DFT results

ordered TaS0.25Se1.75 in P3m1 was studied in PBE+D3(BJ) (remark: doubtful), where its density of states within about 0.4 eV of the Fermi level equals 0.637 states/eV per atom. Ga7P4Sb3 in Cm (+0.75% (001) biaxial strain) was studied in PET-MAD-S 1.6 (machine-learned potential), where its volume equals 23.8 Å³ per atom. InCaRbP2 in P-4m2 was studied in MACE-MPA-0 (machine-learned potential), where its elastic constant C11 equals 33.21 GPa, its elastic constant C12 equals 18.16 GPa, its elastic constant C13 equals 13.79 GPa, its elastic constant C33 equals 43.68 GPa and its elastic constant C44 equals -64.51 GPa. MgZn3O4 in R3m was studied in GGA-PBEsol, where its lattice constant a equals 3.229 Å, its lattice constant c equals 31.49 Å, its density equals 4.982 g/cm³ and its mean distance to the nearest neighbour equals 1.971 Å. Within GGA-PBEsol, V2Ti2WC5 in R3m (+1.6% (0001) biaxial strain) is found to have a density of states within about 0.2 eV of the Fermi level of 0.357 states/eV per atom. HgZn3S4 in P3m1 was studied in PET-OMAD-S (machine-learned potential), where its energy of formation equals -0.64 eV per atom. ordered Ga0.5Al0.5P0.5Sb0.5 in P3m1 was studied in GGA-PBE (remark: without LO-TO splitting), where its top optical phonon equals 364 cm⁻¹. When LiCl (Fm-3m) at ambient pressure is measured, the band gap is 9.5 eV (approximate, exciton absorption not clearly separated, optical absorption). rock-salt LiCl (at 3 gigapascals) was studied in HSE, where its theoretical band gap equals 8.22 eV. Within AM05, GaHgSeTe in C2 (keeping the InGaSeTe lattice) is found to have a theoretical band gap of 0.83 eV. FeCuSe2O8 in C2/m was studied in r²SCAN, where its largest spin moment on one atom equals 3.850 μB. ordered Al1.5Ga0.5O3 in R3 was studied in SevenNet-l3i5+D3(BJ) (machine-learned potential), where its volume equals 8.9 Å³ per atom. Within GGA-PBEsol, YSc2InN4 in I-4m2 (remark: without LO-TO splitting) is found to have a top optical phonon of 509 cm⁻¹. Within GGA-PBE, WMoO6 in P4mm (at 4.5 GPa) is found to have a volume of 13.9 Å³ per atom. Zr3HfCN3 in P3m1 (shear strain of +2.25% between the [1-100] and [0001] directions) was studied in LDA, where its density of states within about 0.2 eV of the Fermi level equals 0.269 states/eV per atom. Zn2HgSe3 in Immm was studied in LDA, where its volume equals 19.8 Å³ per atom. ordered Ge0.5Si0.5O2 in C2 (+3% (010) biaxial strain) was studied in GGA-PBE, where its lattice constant a equals 9.266 Å, its lattice constant b equals 5.078 Å, its lattice constant c equals 8.745 Å, its density equals 2.659 g/cm³, its mean distance to the nearest neighbour equals 1.685 Å and its shortest distance from O to its first shell of neighbours equals 1.624 Å. Sn4RuMg in I4/mcm was studied in GGA-PBEsol (remark: doubtful: it includes the strain energy of another functional's geometry), where its energy of formation equals -0.25 eV per atom. ZnSe in P6_3/mmc was studied in LDA (remark: doubtful), where its density of states within about 0.2 eV of the Fermi level equals 0.116 states/eV per atom. In experiments on unstrained WS2 (2H, P63/mmc), the density is 7.732 g/cm³ (calculated from X-ray cell). In experiments on unstrained WS2 (tungstenite, P63/mmc), a = 3.154, c = 12.362 Å. Within PBE+D3(BJ), WS2 in P6_3/mmc (+1.2% [11-20] uniaxial strain) is found to have a lattice constant c of 12.11 Å, a density of 7.827 g/cm³, a mean distance to the nearest neighbour of 2.404 Å, a shortest distance from W to its first shell of neighbours of 2.404 Å, a longest distance from W to its first shell of neighbours of 2.414 Å and a mean transverse strain of -0.205 %. YTiAl2O6 in I-42m was studied in PBEsol0, where its theoretical band gap equals 3.19 eV. When unstrained NbScO4 (monoclinic wolframite-type, P2/c) is measured, the band gap is 4.8 eV (powder, UV-vis diffuse reflectance). Within HSE, NbScO4 in P2_1 (keeping the AlNbO4 lattice) is found to have a theoretical smallest direct gap of 4.607 eV. Measurements on Ga0.5In0.5N (alloy, wurtzite, P63mc) find a band gap of 1.75 eV (film, 295 K, optical absorption). ordered Ga0.5In0.5N in P3m1 was studied in rSCAN, where its theoretical band gap equals 0.57 eV. ordered Hf0.5Ti0.5N in Pmmn was studied in GGA-PBE, where its longest distance from Hf to its first shell of neighbours equals 2.238 Å. ordered Ge0.1875Si0.8125 in Cm (-1% [100] uniaxial strain) was studied in GGA-PBE, where its volume equals 20.9 Å³ per atom. Within LDA, Pb2HfTiO6 in P4/mmm is found to have a hole mass (harmonic mean over directions) of 0.431 m_e. Within MACE-MPA-0 (machine-learned potential), Hf3ZrN4 in Pm-3m is found to have a volume of 11.8 Å³ per atom. TiGeO4 in Cmmm (-1.6% (001) biaxial strain) was studied in GW (G0W0@PBE), where its theoretical band gap equals 2.74 eV. Within LAK, AlHf4N3 in P6_3/mmc (remark: doubtful: it includes the strain energy of another functional's geometry) is found to have an energy of formation of -1.48 eV per atom. Within GGA-PBE, Co2SiGe in Pmc21 is found to have a volume of 12.4 Å³ per atom. Within GGA-PBEsol, CuLaOSe in P4/nmm (+3% (001) biaxial strain) is found to have a static permittivity of 24.0. As measured, unstrained SnSrO3 (Pnma) has a volume of 13.07 Å³/atom (diffraction). Within r²SCAN, tetragonal perovskite SnSrO3 (-1.5% (100) biaxial strain) is found to have a volume of 13.1 Å³ per atom. pyrite-type RuS2 in Pa-3 was studied in r²SCAN, where its lowest optical phonon at the zone centre (negative if imaginary) equals 176.1 cm⁻¹.